Computed values

formula, space group, system, theory, remark, result, experiment
Cd2Hg3S4Se, "Imm2, no. 44", fixed Mg2Hg3S4Se cell, r2SCAN, -, calculated bandgap energy 0.4 eV, -
OSc3Sn, "Pm-3m, no. 221", -, PBEsol, -, density of states within about 0.2 eV of the Fermi energy 0.950 states/eV per atom, -
KP2Pb2Rb, "P3m1, no. 156", -, HSE06, -, density 5.113 g/cm^3; average nearest-neighbor distance 2.903 Å; a-axis lattice constant 4.170 Å; lattice parameter c 12.96 Å; P-site bond length averaged over the 3 nearest neighbours 2.735 Å, -
BaPt, "P6_3/mmc, no. 194", -, HISS, -, volume 31 Å³/atom, "volume 30.01 Å³/atom (293 K, diffraction)"
CoCuTi2, "P4/mmm, no. 123", -, PBEsol, -, bulk modulus B_0 162 GPa, -
Ga2La, "P6/mmm, no. 191", -2% [1-100] uniaxial strain, PBEsol, -, density of states within about 0.2 eV of the Fermi energy 0.592 states/eV per atom; mean Fermi velocity ⟨v_F⟩ 4.403 10⁵ m/s; total energy per atom referenced to zero strain 4.476 meV atom⁻¹; uniaxial stress σ (positive in tension) -3.110 GPa, -
LaInH6, R-3m, -, HSE06, doubtful: the cell is unstable against strain in DFT, single-crystal elastic constant C11 109.9 GPa; single-crystal elastic constant C12 37.32 GPa; single-crystal elastic constant C13 28.79 GPa; single-crystal elastic constant C33 85.56 GPa; single-crystal elastic constant C44 6.48 GPa, -
CoCuIn, "I4mm, no. 107", -, HSE06, without LO-TO splitting, highest phonon wavenumber at q = 0 (without LO–TO splitting) 201 cm^-1, -
Ga2InP2Sb, "Imm2, no. 44", +0.5% equibiaxial strain in (010), PBEsol, -, "density of states within about 0.2 eV of the Fermi energy 0.018 states/eV per atom; total energy per atom referenced to zero strain 0.442 meV atom⁻¹; average in-plane normal stress (+ tensile, − compressive) 0.662 GPa", -
OSeSi, "P3_1, no. 144", -, r2SCAN, -, single-crystal elastic constant C13 33.24 GPa; single-crystal elastic constant C33 93.79 GPa; single-crystal elastic constant C44 38.81 GPa; ν_H 0.243; longitudinal sound velocity v_l (polycrystalline) 4.988 km s⁻¹; aggregate shear-wave velocity V_S 2.905 km s⁻¹, -
LaAu2Zn2, I4/mmm, -, MACE-MPA-0 (machine-learned potential), -, E_f -0.6 eV per atom, -
C18H8N4O2, "C2/m, no. 12", +2% [100] uniaxial strain, rVV10, -, calculated bandgap energy 1.4 eV, -